WTi2VC4 in R-3m by r²SCAN+SOC -> density of states within about 0.4 eV of the Fermi level 0.359 states/eV per atom
θ-Al2Cu by MN15-L -> density of states within about 0.4 eV of the Fermi level 0.327 states/eV per atom
NbCo2Te3 in P21/m by rVV10 -> magnetic moment 0.3 μB/atom
RhPtCu4 in P4/mmm by LDA (VWN) -> density of states within about 0.2 eV of the Fermi level 0.777 states/eV per atom
K2BaSnI6 in R3, point defect Ca_K (site 1 of 2), 1 in 6 by hybrid DFT (HSE06) (remark: doubtful) -> theoretical widest gap near the Fermi level 1.793 eV
RuB2 in Pmmn, In substituting for Ru, 1 in 8 by BEEF-vdW -> density of states within about 0.4 eV of the Fermi level 0.305 states/eV per atom
PdNi2Ag3In9 in P3m1, neutral point defect V_In (next to 3 Ag, 6 In, 1 Ni and 1 Pd), 45-atom cell by DFT (r2SCAN) -> mean outward shift of the defect site's first shell of neighbours -0.242 Å, largest shift of a host atom 1.040 Å
zinc metasilicate (ZnSiO3) in R3m, (11-20) surface, 7.8 Å film by DFT (r2SCAN) -> surface energy 0.0 J/m2
LaYCu2 in P4/mmm, neutral point defect V_La, 32-atom cell, from the pure elements by mBEEF (remark: doubtful: it includes the strain energy of another functional's geometry) -> formation energy 1.7 eV
tetragonal perovskite SnTiO3, point defect Sb_Sn, 1 in 8 by DFT (r2SCAN) (remark: doubtful) -> net spin moment of the cell 1 μB
VCoNi3Si7 in Amm2, Sb substituting for Si (site 3 of 5), 1 in 14 by vdW-DF3-opt1 -> density of states within about 0.4 eV of the Fermi level 0.444 states/eV per atom
NpAsTe in P4/nmm, (100) surface, 8.1 Å film by DFT-PBEsol -> magnetic moment 1.3 μB/atom
Ba2InPbP in P21/m, (010) surface, 9.5 Å film by WC (remark: doubtful: it includes the strain energy of another functional's geometry) -> surface energy 0.6 J/m2
zirconium monogermanide (ZrGe) in Pnma, point defect Sb_Ge, 1 in 16 by DFT-PBEsol -> density of states within about 0.4 eV of the Fermi level 0.331 states/eV per atom
Y4NiPd3Si2 in Cm by PET-OMat-S (machine-learned potential) -> bulk modulus 102 GPa
Au3In2Sn, (010)-cut slab, about 8 Å thick (on the ordered crystal's own axes), with Bi for the outermost In by hybrid DFT (HSE06) (remark: doubtful) -> density of states within about 0.2 eV of the Fermi level 0.274 states/eV per atom
BeCu2SnS4 in C2 by hybrid DFT (HSE06) -> theoretical band gap 1.8 eV
Mg2GeO4 in Imma, Ti substituting for Ge, 1 in 4 by HISS -> theoretical widest gap near the Fermi level 5.630 eV, theoretical gap between filled and empty levels 5.630 eV [experiment: Mg2GeO4 (spinel, Fd-3m): optical gap = 5.1 eV (film, spectroscopic ellipsometry)]
double perovskite Sr2AlTaO6 in Fm-3m, Mn substituting for Ta, 1 in 4 by DFT (r2SCAN) -> lattice constant a 7.751 Å, mean distance from the doped site to its 6 nearest neighbours 1.920 Å, change in volume per atom -1.651 %
Sn2TiO4 in P42/mbc, Ir substituting for Sn, 1 in 8 by MS-B86bl -> net spin moment of the cell 0.999 μB, largest spin moment on one atom 0.697 μB
Zr2Se3Te, two-dimensional structure by hybrid DFT (HSE06) -> ionization potential 5.7 eV
MgZn3S2Te2 in Pm by DFT-PBEsol -> formation energy -0.6 eV/atom
arsenic monoselenide (AsSe) in Fm-3m by DFT (r2SCAN) -> volume 21 Å³/atom [experiment: AsSe (P21/c): volume = 26.61 Å³/atom (diffraction)]
MnNi5 in P-62m, (10-10) surface, 7.4 Å film by hybrid DFT (HSE06) -> magnetic moment 1.4 μB/atom
IrCuO4 in I41md, neutral point defect V_Ir, 24-atom cell, from the pure elements by DFT-PBEsol -> formation energy 7.1 eV
Co2NiCuAl4 in Amm2 by GAM -> density of states within about 0.4 eV of the Fermi level 0.549 states/eV per atom
Hf4Ti4C5 in R3m, point defect Mo_Ti (3-fold site), 6.25% Mo by hybrid DFT (HSE06) (remark: doubtful: the average over energy may be far from the value at the Fermi level itself, and can even change the other way) -> density of states within about 0.4 eV of the Fermi level 0.288 states/eV per atom
Cu2ZnGa2Se5 in Cm by DFT (r2SCAN) (remark: doubtful: the gap is so narrow that the bands may be inverted) -> hole mass (harmonic mean over directions) 0.557 m_e
Ta2W3MoN6 in Cm, neutral point defect O_i, 36-atom cell, from the pure elements by hybrid DFT (HSE06) (remark: doubtful: it includes the strain energy of another functional's geometry) -> formation energy 3.4 eV
NiAs-type magnesium telluride, (11-20) surface, 8.4 Å film by hybrid DFT (HSE06) -> surface energy 0.2 J/m2
Hf4Ti2OsRu in P4/mmm by BEEF-vdW -> volume 19 Å³/atom
MnAu7 in I4/mmm, neutral point defect Mn_i, 32-atom cell by DFT-PBEsol -> density of states within about 0.4 eV of the Fermi level 0.385 states/eV per atom, spin polarisation near the Fermi level -3.67 %, net spin moment of the cell 3.985 μB, largest spin moment on one atom 4.003 μB